magnesium iridium hydride (MgIrH₂) [P4/mmm, tetragonal] / PBEsol / computed electronic band gap 0.0 eV
titanium niobium nitride (Ti₇NbN₈) [Fm-3m, cubic] / r2SCAN / V/N 10 A^3/atom
BiCdYBaLi₅Sb₃ [P3m1, trigonal] / r2SCAN / V/N 25 A^3/atom
Li2Zn3O4 [I-43m] / r2SCAN / net magnetization 0.0 μB/atom
strontium protactinium phosphide (Sr₂PaP₃) [C2/c, monoclinic] / r2SCAN / high-frequency dielectric constant ε∞ (r2SCAN) 10.50
lead copper gallium oxide (Pb₂CuGaO₄) [P2₁/c, monoclinic], temperature: 300 / HSE06 / HSE06 BTE lattice thermal conductivity κL in the best-conducting direction at 300 K 1.10 W/(m·K) / Tr(κL)/3 of the isotope-pure crystal at 300 K from the phonon Boltzmann equation with HSE06 0.82 W/(m·K) / proportion of heat-carrying phonon scattering due to 4-phonon interactions at 300 K (Peierls-Boltzmann equation, HSE06 hybrid functional) 20.4 % / phonon mean free path at 50% cumulative lattice thermal conductivity at 300 K (BTE, HSE06) 11.3 nm / κ_lat (a axis, 300 K, HSE06 BTE) 0.96 W/(m·K) / lattice thermal conductivity κb at 300 K from HSE06 BTE calculations 0.83 W/(m·K)
Cr3Te4 [C2/m] / r2SCAN / maximum local magnetic moment 3.57 Bohr magnetons / magnetisation μ0M 0.66 T / magnitude of the spin polarisation P at the Fermi energy 99 % / energy by which FM order is favored over the best competing order 30 meV per magnetic atom; vs observed: ordered moment 2.68 μB (monoclinic, single crystal, for Cr, 3 K, field-dependent magnetization M(H)), saturation moment per atom 0.986 μB (monoclinic)
silver tin phosphide (Ag₃Sn₅P₆) [I-43m, cubic] / DD-r2SCANH with spin-orbit coupling / computed electronic band gap 1.0 eV
NbV₂ intermetallic [Fd-3m, cubic], (210)-oriented surface / r2SCAN+rVV10 / vacuum work function 3.9 eV
Cu₃Zn₂Ga intermetallic [P3m1, trigonal] / r2SCAN, from the Fermi surface / mean plasma frequency 4.18 eV
strontium tin telluride (Sr₄SnTe₅) [R-3m, rhombohedral] / r2SCAN+rVV10 / ΔEf -1.7 eV/atom
vanadium tungsten oxide (VWO₄) [P-1, triclinic], gap: HSE06, wavelength: 589, thickness: 500 / r2SCAN+U / computed Kane energy EP of the lowest direct interband transition 0.00 eV
AlSi2As [R3m], temperature: 300 / Boltzmann equation in r2SCAN / avg. lattice thermal conductivity (LTC) at 300 K with the r2SCAN meta-GGA 67.0 W/(m·K) / lattice thermal conductivity along the least conductive direction at 300 K (BTE, r2SCAN) 54.45 W/(m·K) / lattice thermal conductivity anisotropy ratio κ_max/κ_min at 300 K (BTE, r2SCAN) 1.35 / mean relative phonon linewidth at 300 K (BTE, r2SCAN) 0.33 % / wave-like tunneling fraction of the lattice thermal conductivity at 300 K from the Boltzmann transport equation with r2SCAN 0.15 %
Fe3Ni [P4/mmm], (101) surface / r2SCAN / surface formation energy 2.5 J/m^2
lithium hafnium molybdenum oxide (Li₂HfMoO₆) [R3, rhombohedral], gap: HSE06, wavelength: 248, period: 100, width: 30, height: 150 / r2SCAN with the gap of HSE06, with independent particles / real part of the film's complex refractive index at 248 nm 3.03 / Im(ñ) of the film at 248 nm 1.56
Sm₂ZnS₂O₁₄Te₂ [P-1, triclinic] / r2SCAN / bulk modulus 47 GPa